First-principles data

Formula	Space group	System	Theory	Calculated band gap [eV]	measured
Hf2Ge	No. 140	+1.5% uniaxial strain along [100]	r2SCAN+SOC	0.0	unstrained Hf2Ge (I4/mcm): band gap 0 eV (metallic, no gap)
montroydite (mercuric oxide)	No. 62	+2% biaxial strain in the (001) plane	evGW0@r2SCAN	2.9	unstrained HgO (Pnma): band gap 2.19 eV (photoconductivity)